Calculated properties

Within rev-vdW-DF2, In substituting for Nb in NbWSe3Te (P3m1) (1 in 4) (remark: doubtful: the average over energy may be far from the value at the Fermi level itself, and can even change the other way) is found to have a density of states within about 0.4 eV of the Fermi level of 0.343 states/eV per atom.
Within DFT (LDA), the (001) facet of rutile hafnia (8.0 Å thick) (remark: doubtful: it includes the strain energy of another functional's geometry) is found to have a surface energy of 2.38 J/m2.
Within MACE-MPA-0 (machine-learned potential), the (10-10) facet of Sc2InGaO6 (P-3m1) (5.8 Å thick) is found to have a surface energy of 0.90 J/m2.
PdF4 (I41md) was studied in DFT-PBE, where its volume equals 13.3 Å³/atom. Experimentally, PdF4 (Fdd2) has a volume of 12.57 Å³/atom (diffraction).